When Si-II is calculated with vdW-DF-cx, the lowest ω_opt(Γ) (< 0 if imaginary) is 136.7 cm^-1.
We ran r²SCAN+rVV10 on SnMo3Se2Te6 (Cm) (remark: doubtful: it includes the strain energy of another functional's geometry) and found that its formation energy is -0.2 eV per atom.
We ran vdW-DF-cx on PbBr2 (P63mc) and found that its calculated minimum direct band gap is 2.479 eV. In experiments on PbBr2 (Pnma), the optical gap is 3.93 eV (8 K, two-photon excitation spectroscopy).
When CdSnAs2 (R-3m) is calculated with PBE+D3(BJ), the vL (polycrystal) is 3.966 km s⁻¹, the transverse acoustic velocity vT in polycrystalline form is 2.069 km s⁻¹ and the ΘD (elastic) is 242.9 K. Experiment gives CdSnAs2 (I-42d) a transverse speed of sound of 2.06 km/s. Experiment gives CdSnAs2 (chalcopyrite, I-42d) a Debye temperature of 234 K (calorimetric, 0 K value, low-temperature specific heat).
We ran optB88-vdW on HfZrTi4N6 (C2/m) (+2.4% uniaxial strain along [001]) and found that its density of states N(E) averaged over approximately EF ± 0.4 eV is 0.394 states/eV per atom.
When tantalum niobium oxide (TaNbO₅) (Pmm2) ((001)-plane biaxial strain: -1%) is calculated with GGA-PBE, the V/N is 13 Å³ per atom.
When P₄S₅ (P2₁/m) ([001] axis strained uniaxially by +1.5%) is calculated with PET-OMAD-S+D3(BJ) (machine-learned potential), the V/N is 20 Å³ per atom. Experimentally, unstrained P4S5 (P21/m) has a volume of 23.20 Å³/atom (diffraction).
When Fe₂Co₅ intermetallic (I4/mmm) is calculated with PET-OMat-S (machine-learned potential) (remark: without LO-TO splitting), the highest-frequency Γ mode without LO–TO splitting is 285 cm^-1.
When ordered Ga₀.₈Al₀.₂Sb₀.₂As₀.₈ (I4̄m2) is calculated with GFN1-xTB (tight binding) (remark: without LO-TO splitting), the highest-frequency Γ mode without LO–TO splitting is 326 cm^-1.
We ran GGA-PBEsol on Si3Ge3N8 (R3) (+4.5% uniaxial strain along [0001], other dimensions held) and found that its strain energy is 27.66 meV atom⁻¹ and its stress along the uniaxial loading direction (positive for tension) is 18.79 GPa.
We ran PBE+D3 on ordered In₀.₃₇₅Ga₀.₆₂₅Te₀.₁₂₅Se₀.₈₇₅ (Cm) ((100)-plane biaxial strain: +2.4%) (remark: doubtful: the gap is so narrow that the bands may be crossed or inverted) and found that its calculated minimum direct band gap is 0.072 eV.
We ran PET-OMAD-S (machine-learned potential) on wurtzite GaAs ((0001)-plane biaxial strain: +0.75%) and found that its lowest ω_opt(Γ) (< 0 if imaginary) is 53.31 cm^-1.
We ran HSE06@PBE on GeSi₂N₄ (R3m) (+2.4% strain along the [11̄00] axis, no transverse cell relaxation) and found that its calculated minimum direct band gap is 3.615 eV.
When chromium molybdenum nitride (CrMoN₂) (Pmm2) is calculated with MACE-MPA-0 (machine-learned potential), the V/N is 9 Å³ per atom.
When SrSc2PbO6 (P4/mmm) (at 3 GPa) is calculated with MACE-MPA-0 (machine-learned potential), the V/N is 14 Å³ per atom.
We ran r²SCAN on Cd4Bi6ICl (C2) and found that its electron effective mass m* is 0.26 m_e.